DFT results

trigonal Cu3Mg(OH)6Cl2 (space group P-3m1) / optB86b-vdW / longitudinal speed of sound 5.00 km/s / transverse speed of sound 2.83 km/s / Debye temperature 420 K
rhombohedral manganese bismuth telluride (Bi2MnTe4) (space group R-3m) / PBE+D3 (remark: D3 may have made this false) / elastic constant C33 50.7 GPa / elastic constant C44 30.5 GPa / elastic constant C66 24.8 GPa
L12 Cu3Au (space group Pm-3m) / vdW-DF-cx / bulk modulus 163 GPa; vs expt.: bulk modulus 152 GPa
cubic Mg3Al2Si3O12 (space group Ia-3d), on the r2SCAN structure / G₀W₀@HSE06 / theoretical band gap 9.04 eV; vs expt.: band gap 8.7 eV (pyrope, 300 K, normal-incidence specular reflectance)